First-principles data

PET-OMat-S (machine-learned potential) run on Ta2W2Ru (I4/mmm) finished: average volume per atom = 16.5 Å³/atom
BEEF-vdW run on Sr3V2Se7 (I4/mmm, tetragonal), pressure: 4.5 GPa finished: magnetization M = 0.18 μ_B/atom
MEAM (force field) run on CrCo7 (P4/mmm, tetragonal) finished: modulus of rigidity (Hill average) = 77.89 GPa, E_Hill = 206.6 GPa, c11 = 318.7 GPa, c12 = 128.5 GPa, c13 = 153.4 GPa, c33 = 275.9 GPa
r2SCAN run on La2NiVO6 (R-3), at 4.5 GPa (remark: doubtful: the run may have ended in a false, metastable or unconverged electronic or spin state) finished: calculated band gap E_g = 0.00 eV
rVV10 run on C4N5S3 (P-1), -2% uniaxial strain along [010] finished: average volume per atom = 13.5 Å³/atom [measured: unstrained C4N5S3 (P-1): volume = 14.26 Å³/atom (293 K, diffraction)]
HSE06 run on BaCaCdP2 (Cmc21), on the lattice of BaCaZnP2 finished: calculated band gap E_g = 1.53 eV
MACE-MPA-0 (machine-learned potential) run on HfTiFe3Sb2 (Cm, monoclinic), atomic ordering with Cm symmetry finished: average volume per atom = 15.6 Å³/atom
WC run on NaFeAlH6 (P312, trigonal), -1.5% (0001) biaxial strain finished: directionally averaged hole effective mass (harmonic mean) = 6.121 m_0